DFT results

| Crystal | Symmetry | System | experiment | Theory | Remark | Result |
|---|---|---|---|---|---|---|
| VNiCaO$_{4}$ | Pmmn | - | - | PBE+U | - | formation energy from the elements -2.41 eV/atom |
| CdZnO2 | P3m1 | - | - | SevenNet-0 (machine-learned potential) | - | isotropic shear modulus μ (Hill approximation) 25.33 GPa; isotropic Young's modulus in the Voigt–Reuss–Hill (VRH) scheme 70.42 GPa; ΔE relative to R3m -3.04 meV atom⁻¹; VRH Poisson's ratio 0.390; polycrystalline longitudinal elastic wave velocity v$_{l}$ 4.852 km s⁻¹; transverse wave speed c$_{T}$ in a polycrystalline solid 2.062 km s⁻¹ |
| Nb$_{2}$Ti$_{3}$CN$_{4}$ | R3m | uniaxially strained by +1% along [0001] | - | PET-OMAD-S (machine-learned potential) | - | mean atomic volume 9.9 Å3/atom |
| MnCaSi | P4/nmm | - | - | MACE-MPA-0 (machine-learned potential) | - | formation energy from the elements -0.39 eV/atom |
| NbTiCN | R3m | - | - | r2SCAN meta-GGA | - | density 6.638 g cm⁻³; mean distance to the closest neighbouring atom 2.160 Å; lattice parameter along the a axis 3.081 Å; cell parameter along the c axis 15.23 Å; average nearest-neighbor distance at the 6-coordinate Nb site 2.211 Å |
| LiS$_{2}$O$_{2}$Cl | Imm2 | - | - | PBE+D3(BJ) | - | mean atomic volume 20.7 Å3/atom |
| Ge$_{5}$Si$_{3}$ | Cm | (001) biaxial strain, ε = +1% | - | DFT (PBEsol) | - | elastic strain energy 2.134 meV atom⁻¹; average in-plane normal stress (+ tensile, − compressive) 1.559 GPa |
| Mn3CuV2O9 | P3c1 | - | - | PBE+U | - | highest spin moment of any atom 4.550 μB |
| PbF$_{4}$ | I4/mmm | - | c = 8.064 Å (powder, Guinier-de Wolff X-ray diffraction) | PBE+D3(BJ) | doubtful | cell parameter along the c axis 8.228 Å |
| Al$_{2}$Ga$_{3}$InP$_{6}$ | P$\bar{4}$m2 | (110) biaxial strain, ε = -3% | - | DFT (PBEsol) | doubtful | mean high-frequency relative permittivity 9.950; long-wavelength index of refraction (isotropic average) 3.154 |
| AlGaN$_{2}$ | P3m1 | uniaxially strained by -0.75% along [11$\bar{2}$0] | - | HSE06@PBE | - | theoretical min. direct gap 4.384 eV |
| H₂HgO₄Sn | Pmc2₁, no. 26 | - | - | r2SCAN meta-GGA | - | mean atomic volume 11.1 Å3/atom |
| xenotime YPO$_{4}$ | - | - | band gap = 8.1 eV | SCAN | - | theoretical band-gap energy 6.57 eV |
| MoTaS$_{4}$ | - | 2D slab, at the lattice parameters of TaMoSe$_{4}$ | - | DFT (PBEsol) | - | D(E) averaged from about 0.2 eV below to about 0.2 eV above E$_{F}$ 0.382 states/eV per atom |
| Au | Fm-3m | at 8 GPa | Au (Fm-3m) at ambient pressure: plasma energy = 9 eV (approximate, Drude plasma energy) | TPSS | - | D(E) averaged from about 0.2 eV below to about 0.2 eV above E$_{F}$ 0.274 states/eV per atom; average electron speed at the Fermi level 13.73 10⁵ m/s; directionally averaged bare plasma frequency 9.094 eV; mean ρ$_{0}$ × λ over crystal directions 8.280 10⁻¹⁶ Ω m² |
| TaSbO$_{5}$ | I4mm | - | - | DFT (PBE) | - | theoretical min. direct gap 1.498 eV |